We ran PBE on cubic LuPdBi (No. 216) (at the lattice parameters of LuNiBi) (remark: doubtful: the gap is so narrow that the bands may be crossed or inverted) and found that its theoretical lowest direct bandgap is 0.015 eV.

We ran PBE+D3(BJ) on trigonal Zn₂PCl (No. 156) (under biaxial strain of -1.2% in the (0001) plane) and found that its lattice parameter a is 3.913 Å, its c lattice constant is 6.554 Å, its density ρ is 3.768 g cm⁻³, its nearest-neighbor distance averaged over all atoms is 2.330 Å, its shortest bond length from Cl to its first coordination sphere is 2.537 Å and its maximum first-shell Cl–neighbour separation r_max is 2.537 Å.

We ran PBE on tetragonal SrSnTi₂Se₆ (No. 123) (under an applied pressure of 6 GPa) and found that its cell volume per atom is 23 Å3/atom.

When cubic SnS₂ (No. 227) is calculated with SCAN, the theoretical electronic band gap is 1.4 eV. Experiment gives SnS2 (CdI2 type, P-3m1) a band gap of 2.22 eV (single crystal, 300 K, indirect, allowed transitions, optical absorption).

We ran PBEsol on tetragonal PbMnTi₂O₆ (No. 123) (remark: without LO-TO splitting) and found that its maximum zone-center phonon frequency (no LO-TO splitting) is 812 cm-1.

We ran r2SCAN+rVV10 on rhombohedral CuSbTe₂ (No. 160) and found that its theoretical electronic band gap is 0.0 eV.

When a sheet of WMoS4 (+2% uniaxial strain in its plane, at right angles to a shortest lattice vector) is calculated with PBEsol (remark: without LO-TO splitting), the maximum zone-center phonon frequency (no LO-TO splitting) is 456 cm-1.

When an atomically thin sheet of NbSe₂ (both in-plane lattice constants changed by +2.4%) is calculated with PBEsol, the electronic DOS in a window of about ±0.2 eV centered on the Fermi energy is 0.911 states/eV per atom, the strain energy is 14.14 meV/atom and the avg. in-plane σ2D (tension > 0) is 2.789 N/m.

We ran LDA on monoclinic Pb₆Hg₂S₃Se₅ (No. 6) (remark: doubtful: it includes the strain energy of another functional's geometry) and found that its formation energy per atom is -0.4 eV per atom.

When rhombohedral Cu₂Cd₃P₁₀ (No. 160) (uniaxial [11̄00] strain of +1%) is calculated with PBE, the strain energy is 0.720 meV/atom and the axial stress under uniaxial loading (tensile positive) is 1.157 GPa.

We ran PBE on trigonal ordered ZrSe₀.₅Te₁.₅ (No. 156) and found that its electronic DOS in a window of about ±0.2 eV centered on the Fermi energy is 0.298 states/eV per atom.

We ran PBEsol on orthorhombic Fe₂CoNi₅ (No. 47) and found that its maximum first-shell Fe–neighbour separation r_max is 2.483 Å.

We ran PBE on rhombohedral Pb₄HgSeTe₄ (No. 160) and found that its formation energy per atom is -0.3 eV per atom.

We ran PET-MAD-S 1.6 (machine-learned potential) on orthorhombic Hf₂TiNbN₄ (No. 74) (Imma configuration, 46% heteroatomic pairs) and found that its energy per atom referenced to the P2/m atomic arrangement is 0.526 meV/atom.

We ran r2SCAN on rhombohedral PbGeSTe (No. 160) (remark: without LO-TO splitting) and found that its maximum zone-center phonon frequency (no LO-TO splitting) is 201 cm-1.

We ran LDA on rhombohedral InGa₂AlO₆ (No. 146) (uniaxial [11̄00] strain of +1%) and found that its theoretical electronic band gap is 2.6 eV.

When NbOs2Al (Fm-3m) is calculated with PBEsol, the density ρ is 14.19 g cm⁻³, the nearest-neighbor distance averaged over all atoms is 2.669 Å, the lattice parameter a is 6.164 Å and the average distance from the Nb site to its 8 nearest neighbors is 2.669 Å.

We ran PET-OMat-S (machine-learned potential) on rock-salt ScS (No. 225) and found that its cell volume per atom is 18 Å3/atom. Experiment gives it a volume of 17.23 Å³/atom (diffraction).

We ran PET-OMat-S (machine-learned potential) on rhombohedral GaBP₂ (No. 160) (under biaxial strain of -1.6% in the (0001) plane) and found that its softest optical mode frequency at q = 0 (negative if unstable) is 125.7 cm-1.

When orthorhombic HfZrTiN₃ (No. 44) (uniaxial [100] strain of +1.5%) is calculated with LDA, the electronic DOS in a window of about ±0.2 eV centered on the Fermi energy is 0.373 states/eV per atom.

We ran PBEsol on cubic PtSi (No. 221) and found that its electronic DOS in a window of about ±0.2 eV centered on the Fermi energy is 0.327 states/eV per atom, its mean magnitude of the group velocity on the Fermi surface is 9.724 10⁵ m/s and its relative energy E_rel (reference: Pnma structure) is 446.4 meV/atom.

When L10 AuNi is calculated with EAM (force field) (remark: doubtful: it relaxed to a cell whose proportions differ from the given one's by over 8%), the bulk modulus B is 142 GPa.

We ran r2SCAN on tetragonal Li₂PdH₄ (No. 139) (under biaxial strain of +3% in the (001) plane, other dimensions fixed) and found that its theoretical lowest direct bandgap is 2.355 eV.

We ran GFN1-xTB (tight binding) on HfTi6C7 (R-3m) and found that its softest optical mode frequency at q = 0 (negative if unstable) is 75.50 cm-1.